Calculated properties

compound  symmetry  case  theory  calculated electronic band gap [eV]  measured
Ca₄In₂O(001) slab  I4₁/amd  6.8 Å thick layer  PBEsol  0.00  -
Zr₄NbGa₃(101) slab  I4/mcm  7.0 Å thick layer  HSE06  0.00  -
BiSBr  P21/m  sheet, 5 layers  HSE06+D3  2.17  bulk BiSBr (Pnma): band gap = 1.95 eV (experimental value quoted from Springer Materials)
ZrAu₂  I4/mmm  -  HISS  0.00  -
TaNbWRu  F4̄3m  -  r2SCAN  0.00  -
TeO₃  C2/m  sheet, 3-layer  N12-SX  4.38  bulk TeO3 (VF3-type rhombohedral (phase I, beta-TeO3), R-3c): band gap = 3.25 eV (powder)
Y2Sb  P4/nmm  (100) surface, 11.0 Å film  HISS+SOC  0.00  -
Y₂Zn₂Al  P4/mbm  -  r²SCAN+SOC  0.00  -
KNi₂Sb₂P₂(100) slab  Immm  6.3 Å thick layer  PBEsol  0.00  -
La₃Cu(100) slab  Imm2  9.0 Å thick layer  HSE06  0.00  -
Sc4PdNi3  R-3m  (10-10) surface, 6.5 Å film  PBEsol  0.00  -
Ag2ZnSiS4  Pmn21  -  HSE06  2.51  Ag2ZnSiS4 (Pc): optical gap = 3.28 eV (at an unstated temperature, by diffuse reflectance spectroscopy)
In₃AlN₃P(112̄0) slab  P3m1  8.9 Å thick layer  HSE06  0.78  -
Cd₂HgO₃  Cc  -  HSE06+D3(BJ)  1.30  -
SrPtZn(100) slab  P4/nmm  4.3 Å thick layer  HSE06  0.00  -
ordered Hf₃Te₀.₇₅S₀.₂₅  P1  -  HSE06  0.00  -